DFT results

Formula	Symmetry	System	experiment	Method	Remark	Formation energy [eV per atom]
hexagonal In₃NiY₈	P6₃mc, hexagonal	-	-	DFT-PBE	-	-0.4
orthorhombic magnesium antimonate (MgSb₂O₆)	Cmmm, orthorhombic	-	MgSb2O6 (P42/mnm): formation enthalpy -1733 kJ/mol (at 298 K, from the Gibbs energy and entropy)	MACE-MPA-0 (machine-learned potential)	-	-1.9
orthorhombic AsCo₂Nd₂Pt₆	Amm2, orthorhombic	-	-	DFT-PBE	-	-0.7
NbV2W3	Cmmm	-	-	SevenNet-l3i5 (machine-learned potential)	-	-0.1
trigonal IPZn₂	P3m1, trigonal	-	-	PBE+D3(BJ)	-	-0.3
tetragonal Au₂BaSe₂	I4/mmm, tetragonal	-	-	DFT-PBE	-	-0.7
monoclinic Si₁₁Sn	Cm, monoclinic	-	-	RPBE	doubtful: it includes the strain energy of another functional's geometry	0.1
tetragonal AlCuNi	I4̄m2, tetragonal	-	-	MACE-MPA-0 (machine-learned potential)	-	0.0
monoclinic Ge₃N₈Si₃	C2, monoclinic	-	-	DFT-PBEsol	-	-0.7
tetragonal CrGe₂LaMn	I4̄m2, tetragonal	-	-	PET-OMat-S (machine-learned potential)	not the ground state	-0.4
cubic rubidium magnesium fluoride	-	-	-	DFT-r2SCAN	-	-3.6
tetragonal Ge₄SSe₃	P4/mmm, tetragonal	-	-	DFT (LDA)	-	-0.3
trigonal GeSe₃Sn₂	P3̄m1, trigonal	-	-	AM05	-	-0.4
trigonal lanthanum digermanide (LaGe₂)	P3̄m1, trigonal	-	-	PET-OMat-S (machine-learned potential)	-	-0.7
monoclinic SeTe₃W₂	P2₁/m, monoclinic	-	-	r²SCAN+D3(BJ)	-	-0.2
tetragonal In₂MnSnTe₄	I4̄2m, tetragonal	-	-	DFT-PBEsol	-	-0.1
Be4PdZn	F-43m	-	-	DFT-PBE	-	-0.3
rhombohedral InN₄Sc₂Y	R3m, rhombohedral	-	-	DFT-PBE	-	-1.3
GaAlAsSb	P3m1	-	-	DFT-PBE	-	-0.3
PbSrNb2O6	P4/mmm	-	-	DFT-r2SCAN	-	-2.7
orthorhombic GeO₈Si₂Sn	Cmm2, orthorhombic	-	-	RPBE+D3	doubtful: it includes the strain energy of another functional's geometry	-1.9
orthorhombic HfO₈Ti₃	C222, orthorhombic	-	-	DFT-PBEsol	doubtful: it includes the strain energy of another functional's geometry	-3.2
TiSnS3Se	P3m1	-	-	PET-OMat-S+D3(BJ) (machine-learned potential)	-	-0.9
rhombohedral Pb₂S₂Ti₃	R3̄m, rhombohedral	-	-	SevenNet-0 (machine-learned potential)	-	-0.7
hexagonal CoFe₂Pt	P6̄m2, hexagonal	-	-	DFT-r2SCAN	doubtful: it includes the strain energy of another functional's geometry	0.0
tetragonal O₈Sn₅Zn₃	P4mm, tetragonal	-	-	rev-vdW-DF2	-	-1.3
orthorhombic NbO₈Ta₃	Immm, orthorhombic	-	-	PW91	doubtful: it includes the strain energy of another functional's geometry	-2.6
hexagonal zirconium carbide (ZrC)	P6₃mc, hexagonal	started as P63mc (form 2)	ZrC (Fm-3m): formation enthalpy -48.5 kcal/mol (298 K)	MACE-MPA-0 (machine-learned potential)	-	-0.3
Ge2ZrTiO6	P4/mmm	-	-	DFT-r2SCAN	doubtful: it includes the strain energy of another functional's geometry	-2.1
MgSnZn2O4	Cm	-	-	MACE-MPA-0 (machine-learned potential)	-	-1.7
rhombohedral As₃In₅P₂	R3m, rhombohedral	-	-	revPBE+D3(BJ)	doubtful: it includes the strain energy of another functional's geometry	-0.1
monoclinic MgO₇Si₂Sn	C2, monoclinic	-	-	DFT (LDA)	doubtful: it includes the strain energy of another functional's geometry	-2.8